Simulation summary

formula	space group	theory	result	experimental value
cesium manganese oxide Cs<sub>3</sub>MnO<sub>3</sub>	P-1, #2	r2SCAN	volume per atom 24 Å^3/atom	-
lead fluoride sulfate	C2/c, #15	r2SCAN+rVV10	formation energy per atom -2.0 eV/atom	-
Rb-Zn-Bi compound RbZnBi	P6<sub>3</sub>/mmc, #194	r2SCAN	volume per atom 36 Å^3/atom	-
cerium rhenium silicide Ce<sub>2</sub>Re<sub>3</sub>Si<sub>5</sub>	P4/mnc, #128	r2SCAN	ρ<sub>calc</sub> 9.58 g/cm^3; decomposition energy ΔE<sub>d</sub> (compound minus competing phases) -38 meV atom⁻¹; cohesion energy 6.01 eV/atom; density of states at the Fermi level 0.72 per eV per atom	-
MgAl2H8	P-3m1	HSE06	calculated electronic band gap 5.7 eV	-
lutetium silver copper sulfide LuAgCu<sub>4</sub>S<sub>4</sub>	P2<sub>1</sub>/c, #14	HSE06	calculated E<sub>g</sub>^dir 1.84 eV; ρ<sub>calc</sub> 6.57 g/cm^3; decomposition energy ΔE<sub>d</sub> (compound minus competing phases) 32 meV atom⁻¹	-
NaCaSb	F-43m	QSGW	calculated electronic band gap 3.1 eV	-
CsCl-type HfRu	-	PBE	volume per atom 17 Å^3/atom	volume 16.77 Å³/atom (diffraction)